DFT results

## TaNb$_3$ in Fm$\bar{3}$m, -2% (001) biaxial strain
GGA-PBEsol results
volume per atom: 17.2 Å³ per atom

## WV$_3$Si$_2$Ge$_2$ in Pm
r²SCAN results
lattice constant a: 4.817 Å
b lattice parameter: 3.064 Å
lattice constant c: 7.633 Å
volumetric mass density: 7.932 g cm⁻³
mean nearest-neighbour distance: 2.521 Å
conventional-cell β: 90.19 °

## TiTaCo6 in P4/mmm, +1.2% uniaxial strain along [100]
RPBE results
density of states within about 0.2 eV of the Fermi energy: 1.187 states/eV per atom
strain energy: 1.059 meV atom⁻¹
stress along the uniaxial loading direction (positive for tension): 2.527 GPa

## Ti$_6$GaAl$_5$ in C2/m
PET-OMAD-S (machine-learned potential) results
heat of formation: -0.43 eV/atom

## NbMoN2Cl2 in P-6m2
PBE+D3(BJ) results
volumetric mass density: 5.464 g cm⁻³
mean nearest-neighbour distance: 2.299 Å
lattice constant a: 3.088 Å
lattice constant c: 10.59 Å
avg. NN distance at the Cl site (3 neighbors): 2.501 Å

## VNbO$_4$ in Pbcn
SevenNet-0 (machine-learned potential) results
energy relative to the Pc phase: -3.52 meV atom⁻¹

## rock-salt NbC in Fm$\bar{3}$m, +0.8% (001) biaxial strain
MEAM (force field) results
minimum optical phonon frequency ω$_{min}$ at the Γ point (imaginary modes negative): 518.4 cm^-1

## cubic CsPbCl3 in Pm-3m, +0.8% biaxial strain in the (111) plane
GW (G0W0 from PBE) results
computed band-gap energy: 3.17 eV

## Al$_4$SbAs$_3$ in P$\bar{4}$3m, +1.5% biaxial strain parallel to (001), zero out-of-plane strain
MACE-MPA-0+D3(BJ) (machine-learned potential) results
strain energy: 5.534 meV atom⁻¹
mean in-plane stress (negative in compression): 2.356 GPa

## GeSnO$_4$ in Cmmm
MACE-MPA-0 (machine-learned potential) results
volume per atom: 11.1 Å³ per atom

## GaS, freestanding sheet
GGA-PBEsol results
out-of-plane distance between the outermost atoms: 4.618 Å
lattice constant a: 3.563 Å

## auricupride (AuCu$_3$), [001] axis strained uniaxially by +2%
EAM (force field) results
remark: without LO-TO splitting
ω$_{max}$(Γ): 229 cm^-1

## ScAlO$_3$ in R3m
vdW-DF2 results
elastic tensor component C$_{33}$: 267.4 GPa
elastic tensor component C$_{44}$: 114.7 GPa
Poisson's ratio (Voigt–Reuss–Hill average): 0.274
longitudinal sound velocity v$_l$ (polycrystalline): 9.093 km/s
aggregate shear-wave velocity V$_S$: 5.078 km/s
Θ$_D$ (elastic): 754.4 K
observed: ScAlO3 (Pnma): longitudinal speed of sound = 9.25 km/s (polycrystal, bulk density 4.15 g/cm3); ScAlO3 (perovskite, Pnma): transverse speed of sound = 5.72 km/s (isotropic aggregate value)

## TaAs$_2$ in C2/m
HSE results
computed band-gap energy: 0.00 eV

## K2SbNbO6 in Pmm2, -3% biaxial strain in the (100) plane
DFT-LDA results
average electron effective mass: 0.25 m_0

## Ga2AlN3 in R3, +2.4% biaxial strain in the (0001) plane
HSE06@PBE results
computed band-gap energy: 3.30 eV
observed: Ga2AlN3 (alloy, P63mc): band gap = 4.09 eV (film, photoluminescence peak)